Simulation summary

Task: estimate the DFT-PBE result for Ba3ZrTi2O9 (Cmmm) (uniaxially strained by +0.8% along [100]).
Answer: volume 13.9 Å³/atom

Task: estimate the DFT-PBE result for InAl3B2N6 (P3m1).
Answer: unit-cell edge length a 3.040 Å, c 14.94 Å, density ρ 4.185 g/cm3 and average nearest-neighbor distance ⟨dNN⟩ 1.757 Å

Task: estimate the EAM (force field) result for NiCuAl3 (P3m1) (+3.6% [1-100]/[0001] shear strain).
Answer: strain energy per atom 1.172 meV atom⁻¹ and shear stress τ 0.641 GPa

Task: estimate the Stillinger-Weber (force field) result for Cd5ZnS6 (P3m1) (under biaxial strain of +1% in the (0001) plane).
Answer: volume 24.2 Å³/atom

Task: estimate the DFT-PBEsol result for CdZn3SO3 (Pm) (+1.5% biaxial strain parallel to (001), zero out-of-plane strain).
Answer: strain energy per atom 4.005 meV atom⁻¹ and average in-plane normal stress (+ tensile, − compressive) 2.802 GPa

Q: What does DFT-PBE give for In2GaAlN4 (I-42m)?
A: The unit-cell edge length a is 4.733 Å, the c is 9.589 Å, the density ρ is 5.913 g/cm3 and the average nearest-neighbor distance ⟨dNN⟩ is 1.996 Å.

Task: estimate the CHGNet 0.3.0 (machine-learned potential) result for wurtzite gallium phosphide (P6_3mc) (under biaxial strain of -2% in the (10-10) plane).
Answer: volume 20.5 Å³/atom
When unstrained GaP (F-43m) is measured, the volume is 20.24 Å³/atom (diffraction).

Task: estimate the DFT-PBEsol result for InGaScAlO6 (Cm) (+3% uniaxial strain along [010], other dimensions held).
Answer: average nearest-neighbor distance ⟨dNN⟩ 1.929 Å, minimum distance from O to its nearest neighbors 1.819 Å and maximum first-shell bond length around oxygen 2.111 Å

Task: estimate the DFT-PBE result for AgGaSSe (C2) (I212121 ordering).
Answer: unit-cell edge length a 8.357 Å, lattice parameter b 10.99 Å, c 5.823 Å, density ρ 4.998 g/cm3 and average nearest-neighbor distance ⟨dNN⟩ 2.427 Å

Task: estimate the EAM (force field) result for Fe2Co3Ni3 (P4mm) (under biaxial strain of +4.5% in the (110) plane).
Answer: volume 11.9 Å³/atom

Task: estimate the rSCAN result for HgZnO2 (Cmmm) (at the lattice parameters of CdZnO2).
Answer: calculated band gap 0.00 eV

Q: What does GFN1-xTB (tight binding) give for B2NP (P-3m1)?
A: The density of states within about 0.2 eV of the Fermi energy is 0.131 states/eV per atom.